Calculated properties

* Rb$_2$CoSe$_2$ [Ibam, #72]: PBEsol (remark: not the ground state) density of states at the Fermi energy 0.834 states/eV per atom, electron spin polarization in an energy window around E$_F$ -99.86 %, largest atomic spin magnetic moment 2.146 Bohr magnetons
* K$_4$P$_3$Br$_3$ [Cm, #8]: PBE V/N 42.4 A^3/atom
* hexagonal-diamond Ge: LAK V/N 24.3 A^3/atom [experiment: Ge (Fd-3m): volume 22.64 Å³/atom (298 K, diffraction)]
* MnZn$_4$S$_5$ [P3m1, #156], ordered P3m1 structure with 20% unlike-atom pairs: PBE+U net magnetic moment μ 0.50 Bohr magnetons per atom
* PAsO$_4$ [Pnma, #62], -1.6% (001) biaxial strain: r²SCAN+rVV10 strain energy 2.444 meV/atom, mean in-plane stress σ$_∥$ (positive = tensile) -2.004 GPa
* Bi2S3 [Pnma], -1% uniaxial strain along [010]: PBE+D3(BJ) electron effective mass 0.42 m_0 [experiment: Bi2S3 (Pnma): electron mass 0.76 m_e (polycrystal, 3.4e+19 carriers per cm³, 295 K)]
* Hg$_2$InAs [P6$_3$/mmc, #194], under an applied pressure of 2 GPa: PBEsol cell length a 4.679 Å, c 9.988 Å, mass per unit volume 10.36 g cm⁻³, mean nearest-neighbour (NN) spacing 2.847 Å, mean distance d$_{avg}$ of the 11 nearest atoms from the Hg site 3.226 Å
* Mo$_2$S$_3$Se, ultrathin sheet: SCAN (remark: doubtful) directionally averaged hole effective mass (harmonic mean) 2.902 m_0
* In$_2$Ga$_2$Se$_3$Te [P3m1, #156]: HSE03 computed smallest direct gap 0.493 eV
* In$_2$TeSe, ultrathin sheet, +2% in-plane uniaxial strain perpendicular to the shortest lattice vector: HSE06 (remark: doubtful) IP 5.78 eV
* cuprite Cu$_2$O, +2.4% biaxial strain parallel to (110), zero out-of-plane strain: PBE0 computed smallest direct gap 2.699 eV [experiment: unstrained Cu2O (cuprite, Pn-3m): band gap 2.17 eV (single crystal, 1.2 K, optical absorption)]
* ZrSi$_3$O$_8$ [Fmm2, #42], +3% biaxial strain parallel to (100), zero out-of-plane strain: GLLB-SC electron effective mass 1.19 m_0
* TiSnTe$_4$, ultrathin sheet: PBEsol mean nearest-neighbour (NN) spacing 2.776 Å, out-of-plane distance between the outermost atoms 3.515 Å, cell length a 3.806 Å, b 6.954 Å, mean distance d$_{avg}$ of the 3 nearest atoms from the Te site 2.850 Å
* YSc$_2$N$_3$ [C2/m, #12]: MACE-MPA-0+D3(BJ) (machine-learned potential) (remark: without LO-TO splitting) ω$_{max}$(Γ) 631 1/cm
* Y2Sc5GaN8 [P4/mmm]: r2SCAN directionally averaged hole effective mass (harmonic mean) 0.365 m_0, G$_{Hill}$ 139.9 GPa, Hill Young's modulus E$_H$ 339.4 GPa, C$_{11}$ 356.8 GPa, C$_{12}$ 98.31 GPa
* V$_2$Ta$_3$C$_5$ [C2/m, #12]: r2SCAN V/N 10.4 A^3/atom